Compound & Space group & System & Functional & Result & measured \\
\hline
cubic Mo$_3$Sb & Pm-3n, #223 & - & HSE06 & calculated electronic band gap 0.00 eV & - \\
YHBrI & P63mc & -1% uniaxial strain along [0001] & LDA & calculated lowest direct bandgap 3.019 eV & - \\
rhombohedral Cu$_2$MgSr & R-3m, #166 & - & HSE06 & average volume per atom 23.8 Å3/atom & - \\
GaAlB2N4 & Pm & - & PET-OMat-S (machine-learned potential) & lowest Γ-point phonon frequency excluding acoustic modes (imaginary reported as negative) 196.4 1/cm & - \\
tetragonal WTa$_2$Ti & P4/mmm, #123 & - & r²SCAN & average volume per atom 17.2 Å3/atom & - \\
rhombohedral Cd$_2$SSe & R3m, #160 & - & r²SCAN & calculated lowest direct bandgap 1.141 eV & - \\
orthorhombic AuAgY$_2$Ca$_2$Se$_2$Te$_4$ & Amm2, #38 & in the Sr$_2$Y$_2$AgAuSe$_2$Te$_4$ lattice & HSE06 & calculated lowest direct bandgap 1.609 eV & - \\
monoclinic WTa$_5$ & C2/m, #12 & - & OFR2 & average volume per atom 17.4 Å3/atom & - \\
CaMg3P2N6 & P1 & - & r²SCAN & mass density 3.115 g/cm³; mean nearest-neighbor separation 1.801 angstrom; a-axis lattice constant 4.826 angstrom; cell parameter along the b axis 5.739 angstrom; c-axis length 5.743 angstrom; P-site bond length averaged over the 4 nearest neighbours 1.658 angstrom & - \\
cubic AuK$_3$CsCl$_3$ & Pm-3m, #221 & +1.5% isotropic strain within the (111) plane & mBJ & calculated lowest direct bandgap 4.605 eV & - \\
monoclinic PdNi$_2$Ti$_2$ & C2/m, #12 & - & GGA-PBEsol & mass density 8.026 g/cm³; mean nearest-neighbor separation 2.526 angstrom; a-axis lattice constant 8.384 angstrom; cell parameter along the b axis 3.593 angstrom; c-axis length 6.045 angstrom; interaxial angle β in the conventional cell 133.4 degrees & - \\
La2BiO2 & I4/mmm & +1.12% shear strain between [001] and [100] & PET-OMAD-S (machine-learned potential) & elastic strain energy 0.076 meV per atom; shear stress 0.141 GPa & - \\
Sc$_2$LaCu intermetallic & P4mm & - & r²SCAN & formation enthalpy -0.07 eV atom⁻¹ & - \\
tetragonal ZnMgO$_2$ & P-4m2, #115 & +1% isotropic strain within the (001) plane & HLE17 & calculated lowest direct bandgap 3.255 eV & ZnMgO2 (alloy, P63mc): band gap = 4.5 eV (film) \\
orthorhombic K$_2$RbF$_3$ & Immm, #71 & - & LDA & lowest Γ-point phonon frequency excluding acoustic modes (imaginary reported as negative) -80.87 1/cm & - \\
trigonal ZrSn$_4$S$_9$Te & P3m1, #156 & - & rVV10 & DOS near E$_F$ (about ±0.4 eV) 0.210 states/eV per atom; modulus of rigidity (Hill average) 17.58 GPa; Young's modulus (Voigt–Reuss–Hill average) 44.86 GPa; elastic stiffness constant C$_{11}$ 93.82 GPa; elastic stiffness constant C$_{12}$ 24.30 GPa; elastic stiffness constant C$_{13}$ 16.35 GPa & - \\
tetragonal SiO$_2$ & I4/m, #87 & - & HSE06 & average volume per atom 9.4 Å3/atom & SiO2 (P3221): volume = 12.55 Å³/atom (diffraction) \\
monoclinic Ga$_3$SiCN$_3$ & Pm, #6 & - & r2SCAN+D3(BJ)-ATM & average volume per atom 11.0 Å3/atom & - \\
Ta2RuV2N5 & P3m1 & - & PET-OMAD-S (machine-learned potential) & average volume per atom 9.6 Å3/atom & - \\
B2 PdCu & Pm-3m & -1.5% biaxial strain in the (111) plane & GGA-PBEsol & lowest Γ-point phonon frequency excluding acoustic modes (imaginary reported as negative) 215.6 1/cm & - \\
tetragonal HfSiO$_4$ & I4$_1$/amd, #141 & - & HSE06 & calculated electronic band gap 7.23 eV & HfSiO4 (amorphous): band gap = 6.0 eV \\
cubic GaCoIrSc & F-43m, #216 & - & r2SCAN+SOC & DOS near E$_F$ (about ±0.2 eV) 0.241 states/eV per atom & - \\
tetragonal NiCoBaP$_2$ & I-4m2, #119 & - & HSE06 & DOS near E$_F$ (about ±0.2 eV) 0.356 states/eV per atom; spin polarization near E$_F$ 30.77 %; maximum local spin moment 1.528 Bohr magnetons & - \\
Ti2ZnN & P63/mmc & - & GGA-PBEsol & DOS near E$_F$ (about ±0.2 eV) 0.532 states/eV per atom & - \\